crystal	symmetry	case	functional	remark	electron affinity [eV]	measured
alpha-MgCl2	R-3m	sheet, 2 layers	PBE+D3(BJ)	-	2.25	-
γ-AlHO2	Cmc21	sheet, 3 monolayers	PBE+D3	-	1.23	-
rhombohedral CNH6F	R3m	sheet, thickness 1 layer	r2SCAN+D3(BJ)	doubtful	2.49	-
trigonal magnesium silicon nitride(11-20)	P3m1	7.8 Å thick layer	DFT-PBE	-	3.12	-
orthorhombic ordered Cd0.2Hg0.8S(100)	Imm2	8.3 Å thick layer	hybrid DFT (HSE06)	-	4.50	-
CuPt-ordered Ga0.5Al0.5As(11-20)	-	4.0 Å thick layer	HSE06@PBE	-	3.39	-
α-germanium(II) selenide	-	sheet, thickness 1 layer	DFT (r2SCAN)	-	3.32	GeSe (Pnma): electron affinity = 4.27 eV (ionisation energy less the band gap)
bromargyrite (silver monobromide)	-	(001)-oriented surface, 11.7 Å thick layer	DFT-PBE	-	4.60	AgBr (Fm-3m): electron affinity = 3.5 eV
TaSiC2	R3m	(11-20) surface, 6.4 Å film	DFT (r2SCAN)	-	4.02	-
SrCaSi	Pnma	(010) surface, 7.3 Å film	DFT-PBEsol	-	2.92	-
thortveitite-type magnesium diarsenate(110)	-	10.3 Å thick layer	hybrid DFT (HSE06)	-	4.00	-
zincblende carborundum(110)	-	H-capped slab of thickness 6.2 Å	optB88-vdW	-	2.76	-
rhombohedral Sb2SeTe2	R3m	sheet, thickness 1 layer	r2SCAN+D3(BJ)	doubtful	4.66	-
rhombohedral InO4ScZn(11-20)	R3m	8.5 Å thick layer	DFT (r2SCAN)	-	3.17	-
rhombohedral ordered PbS0.5Te0.5(11-20)	R-3m	4.4 Å thick layer	HSEsol	-	3.18	-
rhombohedral cadmium dichloride	R-3m	sheet, 2 monolayers	LAK	-	3.81	-